Compound	Space group	Case	Theory	Remark	Result	measured
hexagonal TiIrGe	P-6m2, no. 187	-	GGA-PBEsol	without LO-TO splitting	top zone-centre optical mode 265 1/cm	-
cubic Nb4SbSe8	F-43m, no. 216	(001) surface, film 10.6 angstroms in thickness	r²SCAN	-	average nearest-neighbour interatomic distance 2.576 Å; z_max − z_min of the slab's atomic positions 8.593 Å; closest atom–atom distance 2.453 Å	-
tetragonal In2Ga2PAs3	P-4m2, no. 115	neutral P-on-In antisite defect, 32 atoms per supercell, pure elements as reference	GGA-PBEsol	-	E_f 2.08 eV	-
tetragonal GeSi2	I41/amd, no. 141	neutral H interstitial, supercell of 30 atoms, under germanium-rich conditions	HSE	doubtful: it includes the strain energy of another functional's geometry	E_f 1.88 eV	-
monoclinic In5AlAs2Sb4	Pm, no. 6	neutral In monovacancy (site 4 of 5), 24 atoms per supercell, pure elements as reference	GGA-PBEsol	doubtful	E_f 2.78 eV	-
orthorhombic RbFeS2	Immm, no. 71	Mn dopant on a Fe site, on 1 of 8 sublattice sites	r²SCAN	-	cell spin magnetic moment 1 μ_B; highest spin moment of any atom 3.331 μ_B	-
monoclinic Pb4SnSSe4	C2/m, no. 12	(010) surface, film 8.5 angstroms in thickness	HISS	-	computed minimum direct energy gap 1.673 eV	-
Ti3W3Al2	R32	(10-10) surface, 4.1 Å film	EAM (force field)	-	γ_surf 1.48 J/m2	-
monoclinic InMoO4F	C2/m, no. 12	P dopant on an O site (site 3 of 3), on 1 of 16 sublattice sites	GGA-PBEsol	-	cell spin magnetic moment 1 μ_B; highest spin moment of any atom 0.418 μ_B	-
cubic potassium cadmium fluoride	Pm-3m, no. 221	-	GGA-PBEsol	-	mean clamped-ion dielectric constant 2.344; mean long-wavelength refractive index 1.531; Δn (ne − no) 0.000	KCdF3 (Pnma): refractive index 1.46 (at 589 nm)
Ta5Nb2Co6	R-3m	(10-11) surface, 12.6 Å film	HSE	-	D(E) averaged from about 0.2 eV below to about 0.2 eV above EF 0.740 states/eV per atom	-
A15 Mo3Pt	Pm-3n	-	GGA-PBEsol	-	volume 15.2 Å3/atom	volume 15.50 Å³/atom (diffraction)
rhombohedral Y4RuIr2	R-3m, no. 166	neutral H interstitial, 28 atoms per supercell, pure elements as reference	rev-vdW-DF2	doubtful: it includes the strain energy of another functional's geometry	E_f -0.62 eV	-
rhombohedral Sr2AuN	R-3m, no. 166	-	PET-OMAD-S (machine-learned potential)	-	C44 30.49 GPa; νH 0.273; polycrystalline longitudinal sound velocity 3.460 km s⁻¹; speed of sound (shear waves, polycrystal) 1.932 km s⁻¹; θD from elastic constants 224.2 K	-
Cs4LiNi5S8	Cm	far pair	r2SCAN+rVV10	doubtful	cell spin magnetic moment 1.974 μ_B	-
tetragonal BaAg2Zn2	I4/mmm, no. 139	(100) surface, film 7.1 angstroms in thickness	GGA-PBEsol	-	γ_surf 0.73 J/m2	-
chalcopyrite cadmium tin phosphide	-	Ag dopant on a Cd site, on 1 of 8 sublattice sites	vdW-DF-cx	-	computed largest energy gap near the Fermi level 0.306 eV; computed ε(lowest unoccupied) − ε(highest occupied) 0.000 eV	undoped CdSnP2 (I-42d): band gap 1.17 eV
monoclinic FePdPt3	Cm, no. 8	-	EAM (force field)	-	speed of sound (shear waves, polycrystal) 2.014 km s⁻¹; θD from elastic constants 280.6 K	-
tetragonal IrCo14Ni	P4/mmm, no. 123	Ga dopant on a Co site (site 5 of 5), on 1 of 28 sublattice sites	r2SCAN+rVV10	doubtful	cell spin magnetic moment 53.02 μ_B	-
Y3Mn3S8	R-3m	-	GGA-PBEsol	not the ground state	D(E) averaged from about 0.4 eV below to about 0.4 eV above EF 0.190 states/eV per atom; spin polarization around the Fermi energy 75.86 %; highest spin moment of any atom 4.105 μ_B	-
D022 vanadium trialuminide	-	Pd dopant on a vanadium site, on 1 of 9 sublattice sites	optB88-vdW	-	D(E) averaged from about 0.4 eV below to about 0.4 eV above EF 0.315 states/eV per atom	-
orthorhombic CdAs2 (cadmium diarsenide)	Pna21, no. 33	(110) surface, film 9.9 angstroms in thickness	HSE	-	ionization potential 4.90 eV	-
hexagonal YbAgBi	P63mc, no. 186	Pb dopant on a Bi site, on 1 of 12 sublattice sites	r²SCAN	doubtful	unit cell dimension a 4.829 Å; lattice parameter c 7.731 Å; avg. dopant–NN distance (10 neighbors) 3.168 Å	-
Sn4SbP2	R-3m	-	SevenNet-0 (machine-learned potential)	-	volume 25.5 Å3/atom	-
Sc2Ge	P4/nmm	(001) surface, 22.3 Å film	HSE03	-	WF 3.08 eV	-
hexagonal BaMo3Te3	P63/m, no. 176	-	PET-OMat-S (machine-learned potential)	-	formation enthalpy -0.63 eV atom⁻¹	-
BaCdS2	Pnma	-	GGA-PBEsol	-	unit cell dimension a 7.172 Å; cell length b 4.156 Å; lattice parameter c 13.77 Å; theoretical density 5.078 g/cc; average nearest-neighbour interatomic distance 2.655 Å; closest atom–atom distance 2.486 Å	a = 7.278, b = 4.167, c = 13.919 Å (diffraction, on the paper's own axes)
monoclinic KAuCl2	C2/m, no. 12	-	HSE	-	computed minimum direct energy gap 5.229 eV	-
NaCuBrI	P3m1	(11-20) surface, 4.3 Å film	GGA-PBEsol	-	electron affinity 2.47 eV	-
tetragonal Al5As4P	I-4, no. 82	-	GFN1-xTB (tight binding)	-	volume 21.5 Å3/atom	-
monoclinic HfTaNiSi2	C2/m, no. 12	(010) surface, film 7.6 angstroms in thickness	r2SCAN+rVV10	doubtful: it includes the strain energy of another functional's geometry	γ_surf 2.80 J/m2	-
SrNiCu2	R-3m	(11-20) surface, 8.2 Å film	HSE	-	computed band gap Eg 0.00 eV	-